Simulation summary

We ran PBEsol+DMFT on monoclinic Ta3NbAs4 (C2) and found that its largest screened d-shell local moment in the paramagnetic phase is 0.054 μ_B, its largest unscreened (instantaneous) d-shell local moment is 1.726 μ_B and its quasi-particle mass in units of the bare band mass is 1.025.

When Ba2Sr2ZnCd (Amm2) is calculated with DFT-HSE06, the speed of sound (longitudinal, polycrystalline) is 2.741 km/s, the isotropic aggregate VS is 1.658 km/s and the elastic Debye temperature θD is 155.3 K.

When NaMgAuF6 (P312) is calculated with vdW-DF-C09, the V/N is 13.4 Å³ per atom.

When tetragonal In2BiAs (I-42d) is calculated with DFT-r2SCAN, the lowest optical-branch frequency at the BZ center (negative for an imaginary mode) is 33.39 1/cm, the mean phonon thermal conductivity κph at a temperature of 300 K is 5.322 W m⁻¹ K⁻¹, the κL (⊥ c, 300 K) is 5.341 W m⁻¹ K⁻¹, the κL,c(300 K) is 5.283 W m⁻¹ K⁻¹ and the average lattice thermal conductivity of the isotopically pure crystal at 300 K is 5.324 W m⁻¹ K⁻¹.

We ran DFT (LDA) on Zr6AlN (R-3) and found that its V/N is 18.9 Å³ per atom.

When rhombohedral SrIn2SnO6 (R3) (lattice fixed to that of CaIn2SnO6) is calculated with HISS, the calculated energy gap is 4.23 eV.

When Mg4LaY (F-43m) is calculated with WC (remark: without LO-TO splitting), the ω_max(Γ) is 347 1/cm.

We ran DFT (LDA) on orthorhombic EuScZn4 (Pmmm) and found that its DOS near EF (about ±0.2 eV) is 0.885 states/eV per atom, its spin polarization near the Fermi level is 38.92 % and its highest spin magnetic moment among all atomic sites is 6.650 μ_B.

We ran DFT (LDA) on rhombohedral NaH3N3C3O3Cl (R3m) (-1.5% isotropic strain within the (0001) plane) and found that its V/N is 12.2 Å³ per atom.

When monoclinic Sn5GeSi3C (Cm) (-1.5% isotropic strain within the (001) plane) is calculated with DFT-PBEsol (remark: without LO-TO splitting), the ω_max(Γ) is 548 1/cm.

When hexagonal Ti4AuC2S (P-6m2) is calculated with DFT-HSE06, the DOS near EF (about ±0.2 eV) is 0.463 states/eV per atom.

When tetragonal Ga3P2Sb (I-4m2) (+2.4% isotropic strain within the (001) plane) is calculated with PET-OMat-S (machine-learned potential), the mean phonon thermal conductivity κph at a temperature of 300 K is 18.99 W m⁻¹ K⁻¹, the κL (⊥ c, 300 K) is 22.21 W m⁻¹ K⁻¹ and the average lattice thermal conductivity of the isotopically pure crystal at 300 K is 19.52 W m⁻¹ K⁻¹.

We ran optPBE-vdW on Mg6Tl2N (Fm-3m) and found that its enthalpy of formation is -0.24 eV atom⁻¹.

When tetragonal Ti3Au2In (P4/mmm) is calculated with DFT-HSE06, the DOS near EF (about ±0.4 eV) is 0.524 states/eV per atom, the spin polarization near the Fermi level is 9.27 % and the highest spin magnetic moment among all atomic sites is 0.918 μ_B.

When CdS (P63mc) is measured, the volume is 25.12 Å³/atom (diffraction). We ran DFT-r2SCAN on greenockite (cadmium(II) sulfide) and found that its V/N is 25.4 Å³ per atom.

We ran DFT-PBEsol on tetragonal Lu2SiSe (P4/mmm) and found that its DOS near EF (about ±0.2 eV) is 0.201 states/eV per atom, its avg. Fermi velocity vF is 5.947 10⁵ m/s, its G_VRH is 49.77 GPa, its E_Hill is 124.2 GPa, its C11 is 134.8 GPa and its C12 is 89.21 GPa.

When monoclinic Hg2Br3I (Cm) is calculated with HSE06+D3, the calculated min. direct gap is 3.103 eV.

We ran HSEsol on trigonal RbLaHgBr6 (P312) (at a pressure of 1 GPa) and found that its V/N is 36.0 Å³ per atom.

We ran MACE-MPA-0 (machine-learned potential) on CuInAlGa3O8 (R3m) and found that its V/N is 11.0 Å³ per atom.

We ran DFT-HSE06 on rhombohedral Pd2NiGe4 (R-3m) (remark: without LO-TO splitting) and found that its ω_max(Γ) is 290 1/cm.

When Ta8Co3C (P422) is calculated with MACE-MPA-0 (machine-learned potential), the lowest optical-branch frequency at the BZ center (negative for an imaginary mode) is -223.3 1/cm.

We ran PET-MAD-S 1.6 (machine-learned potential) on rhombohedral CaHg2Zn2Te5 (R3m) and found that its enthalpy of formation is -0.60 eV atom⁻¹.

We ran MACE-MPA-0 (machine-learned potential) on cubic Cs2OsZnC6N6 (Fm-3m) and found that its speed of sound (longitudinal, polycrystalline) is 4.470 km/s, its isotropic aggregate VS is 1.550 km/s and its elastic Debye temperature θD is 194.5 K.

When Mn4Pd3Pt (P4/mmm) is calculated with DFT-r2SCAN (remark: not the ground state), the mass per unit volume is 10.15 g/cm3, the mean NN distance is 2.699 Å, the a-axis lattice constant is 2.985 Å, the c lattice constant is 13.48 Å and the ⟨d⟩ from the Pt site to its 8 NNs is 2.701 Å.

We ran DFT-HSE06 on tetragonal YAuIn5 (P4/mmm) and found that its V/N is 24.5 Å³ per atom.

When tetragonal CaNi2Ge2 (I4/mmm) is calculated with TM, the enthalpy of formation is -0.57 eV atom⁻¹.

Experimentally, ZnGa2Te4 (alloy, I-42m) has a bulk modulus of 39.8 GPa (295 K, diamond-anvil X-ray diffraction to 12.1 GPa). When defect chalcopyrite zinc gallium telluride is calculated with PET-OMAD-S (machine-learned potential), the K0 is 33 GPa.

Measurements on unstrained HgTe (F-43m) find a volume of 33.50 Å³/atom (diffraction). When coloradoite (mercury(II) telluride) (under uniaxial strain of -1.5% in the [110] direction) is calculated with Stillinger-Weber (force field), the V/N is 33.5 Å³ per atom.

In the lab, BaO (Fm-3m) shows a smallest direct gap of 3.98 eV (NaCl type, single crystal, 2 K, direct gap at X point). When rock-salt baria is calculated with DFT-HSE06, the calculated min. direct gap is 3.323 eV.

We ran rSCAN on CaLaPdGa (F-43m) and found that its DOS near EF (about ±0.2 eV) is 0.718 states/eV per atom and its avg. Fermi velocity vF is 4.371 10⁵ m/s.

We ran SevenNet-0 (machine-learned potential) on triclinic Cu2InAlSe3S (P1) and found that its V/N is 22.8 Å³ per atom.

When hexagonal AgTi4SnC2 (P-6m2) is calculated with r2SCAN+rVV10, the enthalpy of formation is -0.71 eV atom⁻¹.